r2SCAN50 gives hexagonal CrSi2 (under uniaxial strain of -1% in the [11-20] direction) a calculated bandgap of 4.1 eV. When unstrained CrSi2 (P6222) is measured, the band gap is 0.3 eV (300 K).
hybrid DFT (HSE06) predicts that Y2Fe17 intermetallic in R-3m has an average DOS within approximately ±0.4 eV of the Fermi level of 0.341 states/eV per atom, a spin polarization near the Fermi level of -39.12 % and a maximum site-projected spin moment of 3.004 Bohr magnetons. Experimentally, it has an ordered moment of 1.88 μB (for Fe, 10 K, neutron powder diffraction).